Simulation summary

Au3ClCsP (space group P3m1) | GW (G0W0@PBE) | computed energy band gap: 1.0 eV
BrF3 (bromine trifluoride) (space group Cmc21), +2% axial strain in the [001] direction | HSE06@PBE | computed energy band gap: 4.0 eV
KCdSb (space group P4/nmm), +2% biaxial strain in the (001) plane | GGA-PBEsol | computed energy band gap: 0.0 eV
LiMnSeTe (space group Cm), -3% axial strain in the [100] direction | GGA-PBE | computed energy band gap: 0.0 eV
CdSe (space group F-43m), on the lattice of CdS | HSE06@PBE | computed energy band gap: 1.6 eV; vs experiment: unstrained CdSe (zincblende, F-43m): band gap 1.67 eV
MgGeO3 (magnesium metagermanate) (space group R32), (11-20) biaxial strain, ε = -1.6% | mBJ | computed energy band gap: 5.1 eV; vs experiment: unstrained MgGeO3 (Pbca): optical gap 5.68 eV (polycrystal, 295 K, diffuse reflectance)
Ga4Se3Te (space group P3m1) | HSE06@PBE | computed energy band gap: 1.1 eV
NNbO (space group I41md), (001) biaxial strain, ε = -1.5% | HSE06@PBE | computed energy band gap: 2.5 eV; vs experiment: NNbO (P21/c): optical gap 2.1 eV (at an unstated temperature, on a film)
Hf3NbN4 (space group P2/m) | GGA-PBE | computed energy band gap: 0.0 eV
Sr3AsBi (space group Pm-3m), at 4.5 GPa | r²SCAN | computed energy band gap: 0.4 eV
cubic BiGaO3 | HSE06@PBE | computed energy band gap: 2.7 eV
GaSeTeTl (space group P-3m1) | optB86b-vdW | computed energy band gap: 0.0 eV
CuPt-ordered AsGa2Sb (space group R3m), +2.4% biaxial (11-20) strain at constant perpendicular cell length | GGA-PBEsol | computed energy band gap: 0.0 eV; vs experiment: unstrained GaAs0.5Sb0.5 (alloy, F-43m): band gap 0.81 eV
GaBP2 (space group R3m), -0.8% biaxial strain in the (0001) plane | GGA-PBE | computed energy band gap: 0.4 eV
MoS3SeW (space group Cm), strained +2.25% in shear between [001] and [010] | LDA | computed energy band gap: 0.9 eV
MoS2, sheet, on the lattice of MoSe2 | GGA-PBE | computed energy band gap: 0.8 eV